compound & space group & case & theory & remark & result & experimental value \\
\hline
Sb2GaP2As & Cm & - & DFT-PBE & doubtful: the gap is so narrow that the bands may be inverted & average electron effective mass 0.59 m0 & - \\
orthorhombic tridymite (SiO2) & C2221 & +1% biaxial strain in the (100) plane & non-SCC DFTB (tight binding) & - & energy relative to the unstrained structure 0.855 meV per atom; average of the two in-plane principal stresses (tension taken as positive) 0.979 GPa & - \\
MoS$_{2}$ (molybdenum disulfide) & - & two-dimensional (2D) nanosheet, under an in-plane biaxial strain of +0.8% & DFT (r2SCAN) & - & ionization potential (IP) 6.05 eV & - \\
Mo3Ru6Co & P3m1 & -2.25% biaxial strain in the (0001) plane & DFT (r2SCAN) & - & average DOS within approximately ±0.2 eV of the Fermi level 0.886 states/eV per atom; spin polarization near the Fermi level 2.41 %; maximum atom-resolved spin moment 1.790 μB & - \\
PdPtNi2 & Cmmm & - & MACE-MPA-0 (machine-learned potential) & - & K$_{0}$ 202 GPa & - \\
Ga2AlAs3 & I-4m2 & - & PW91 & - & m$_{h}$* (harmonic average over directions) 0.104 m0; Voigt–Reuss–Hill shear modulus 40.72 GPa; Young's modulus (Voigt–Reuss–Hill average) 100.7 GPa; Hill-averaged Poisson ratio 0.236; empirical Vickers hardness estimate 6.148 GPa & - \\
AlF$_{3}$ (aluminum fluoride) & Pm-3m, no. 221 & - & DFT-PBE & - & average electron effective mass 0.54 m0 & - \\
monoclinic ZrO2 & P21/c & - & optB86b-vdW & doubtful: it includes the strain energy of another functional's geometry & formation energy -3.70 eV per atom & formation enthalpy -1101 kJ/mol (monoclinic) \\
Al1 In1 Zn1 & P4mm, no. 99 & - & DFT (LDA) & - & cell volume per atom 19.0 Å^3/atom & - \\
PdCuAl4 & P4/mmm & - & SCAN & doubtful: it includes the strain energy of another functional's geometry & formation energy -0.36 eV per atom & - \\
YAlN2 & R-3m & - & DFT-PBE & without LO-TO splitting & highest optical phonon frequency at Γ 609 cm-1 & - \\
ilmenite-type magnesium metasilicate & - & - & MS2 & - & cell volume per atom 8.8 Å^3/atom & volume 8.75 Å³/atom (diffraction) \\
Ag3 Au3 Sn2 & R3m, no. 160 & fixed Ag$_{3}$Cu$_{3}$Sn$_{2}$ cell & DFT-PBEsol & - & theoretical VBM–CBM gap 0.00 eV & - \\
Ba1 O6 Sc2 Zr1 & P2$_{1}$/c, no. 14 & - & DFT-PBE & doubtful: it includes the strain energy of another functional's geometry & formation energy -3.20 eV per atom & - \\
ordered Ge$_{0.625}$Si$_{0.375}$ & P3m1, no. 156 & 0.5 GPa & GFN1-xTB (tight binding) & - & cell volume per atom 23.3 Å^3/atom & - \\
As1 Bi1 O4 S4 Ta2 & - & two-dimensional (2D) nanosheet, fixed BiPTa$_{2}$O$_{4}$S$_{4}$ cell & WC & doubtful & CBM depth below vacuum 4.08 eV & - \\
Mo1 Re1 S2 Se2 & P-6m2, no. 187 & under biaxial strain of +0.8% in the (0001) plane & DFT (r2SCAN) & - & average DOS within approximately ±0.2 eV of the Fermi level 0.421 states/eV per atom & - \\
NiAl & R-3m & - & EAM (force field) & - & relative total energy (P213 phase taken as zero) 104.2 meV per atom & - \\
La4 O12 Zr3 & R-3, no. 148 & - & TPSS & - & theoretical VBM–CBM gap 4.11 eV & - \\
Li2 S4 Sn1 Sr1 & I-42m, no. 121 & - & DFT-PBEsol & - & theoretical VBM–CBM gap 2.40 eV & band gap 3.1 eV (tetragonal) \\
Co1 Ni1 Si4 & R-3m, no. 166 & under biaxial strain of -2% in the (0001) plane & SCAN & - & average DOS within approximately ±0.2 eV of the Fermi level 0.165 states/eV per atom & - \\
Ag2S & Cmcm & -1.5% uniaxial strain along [100] & MACE-MPA-0+D3(BJ) (machine-learned potential) & doubtful: it relaxed to a cell whose proportions differ from the given one's by over 8% & energy relative to the unstrained structure 0.990 meV per atom; stress along the uniaxial loading direction (positive for tension) -1.108 GPa & - \\
cesium-I & - & - & DFT-PBE & - & single-crystal elastic constant C44 1.42 GPa; Hill-averaged Poisson ratio 0.357 & C44 1.48 GPa (bcc, single crystal, 78 K), Poisson's ratio 0.295 (bcc, 298 K) \\
Hg2 S4 Se1 Zn3 & R3m, no. 160 & - & DFT-PBEsol & - & formation energy -0.50 eV per atom & - \\